DFT results

r2SCANh gives NiGa16Sn7O40 (#25) a mass per unit volume of 5.95 g/cm3 and an energy above the lowest-energy combination of other phases of 111 meV per atom.
r2SCAN meta-GGA gives Ba2ZrO3 (#71) a net magnetization of 0.00 μB/atom.
learned potential, on a structure that it relaxed and DFT didn't gives the (0001) facet of Be8Hf9Te8 (#164) an E_ads(C) from an ML potential on its own relaxed geometry without DFT relaxation of 2.17 eV.
In the lab, GdTaO4 (C2/c) shows a saturation moment per atom of 1.147 μB (powder, saturating magnetisation at 2 K and 9 T). HSE06 hybrid DFT gives M'-type GdTaO4 (remark: the magnetic order is undecided) a net magnetization of 0.00 μB/atom.